{"formula": "orthorhombic Rh₂TeS₂", "sg": "#60", "xc": "DFT (r2SCAN)", "formation energy [eV/atom]": -0.46}
{"formula": "trigonal lanthanum oxyselenide", "sg": "#164", "xc": "r²SCAN+rVV10", "formation energy [eV/atom]": -3.43}
{"formula": "triclinic Al₂H₃P₃O₁₂", "sg": "#1", "xc": "DFT (r2SCAN)", "formation energy [eV/atom]": -2.35}
{"formula": "rhombohedral Co₄Sb₂O₇", "sg": "#160", "xc": "r²SCAN+U", "formation energy [eV/atom]": -1.25}
{"formula": "CoAlGe", "sg": "Pnma", "xc": "DFT (r2SCAN)", "formation energy [eV/atom]": -0.23}
{"formula": "trigonal Sn₂U₇B₁₀", "sg": "#164", "xc": "DFT-PBE", "formation energy [eV/atom]": -0.47}
{"formula": "monoclinic Cu₃GdO₆", "sg": "#12", "xc": "DFT (r2SCAN)", "formation energy [eV/atom]": -1.33}
{"formula": "hexagonal MnPd₂Ge", "sg": "#194", "xc": "DFT (r2SCAN)", "formation energy [eV/atom]": -0.39}
{"formula": "Li2NdTe2", "sg": "P-3m1", "xc": "DFT (r2SCAN)", "formation energy [eV/atom]": -1.37}
{"formula": "Sr2HfGeO6", "sg": "I4/m", "xc": "DFT (r2SCAN)", "formation energy [eV/atom]": -3.09}
{"formula": "tetragonal VKO₂", "sg": "#92", "xc": "DFT (r2SCAN)", "formation energy [eV/atom]": -2.22}
{"formula": "tetragonal Ga₂CoMn", "sg": "#136", "xc": "DFT (r2SCAN)", "formation energy [eV/atom]": -0.16}
{"formula": "cubic AuLuGe", "sg": "#216", "xc": "DFT (r2SCAN)", "formation energy [eV/atom]": -0.78}
{"formula": "orthorhombic Ta₄FeCoO₁₂", "sg": "#65", "xc": "r²SCAN+U", "formation energy [eV/atom]": -2.84}
{"formula": "cubic Rb₂CsP", "sg": "#225", "xc": "DFT (r2SCAN)", "formation energy [eV/atom]": -0.27}
{"formula": "monoclinic GaPd₂LiO₆", "sg": "#12", "xc": "DFT (r2SCAN)", "formation energy [eV/atom]": -1.14}
{"formula": "orthorhombic ferrous oxide", "sg": "#38", "xc": "r²SCAN+U", "formation energy [eV/atom]": -1.25, "experimental value": "FeO (wustite, Fm-3m): formation enthalpy = -63.7 kcal/mol (298 K)"}
{"formula": "tetragonal Ga₄Au₄Ba", "sg": "#97", "xc": "DFT (r2SCAN)", "formation energy [eV/atom]": -0.46}
{"formula": "monoclinic Na₂B₄O₁₀C₂", "sg": "#6", "xc": "DFT (r2SCAN)", "formation energy [eV/atom]": -2.09}
{"formula": "trigonal tin monoselenide", "sg": "#156", "xc": "r²SCAN+rVV10", "formation energy [eV/atom]": -0.39, "experimental value": "SnSe (Pnma): formation enthalpy = -89.96 kJ/mol"}
{"formula": "cubic Co₈Mn₃ScSi₄", "sg": "#221", "xc": "DFT (r2SCAN)", "formation energy [eV/atom]": -0.49}
{"formula": "tetragonal zirconium oxyphosphate", "sg": "#87", "xc": "DFT (r2SCAN)", "formation energy [eV/atom]": -3.00}
{"formula": "hexagonal Au₂ZnNa₂Te₃", "sg": "#186", "xc": "DFT (r2SCAN)", "formation energy [eV/atom]": -0.56}
{"formula": "K4SeBr2", "sg": "R-3m", "xc": "r²SCAN+rVV10", "formation energy [eV/atom]": -1.62}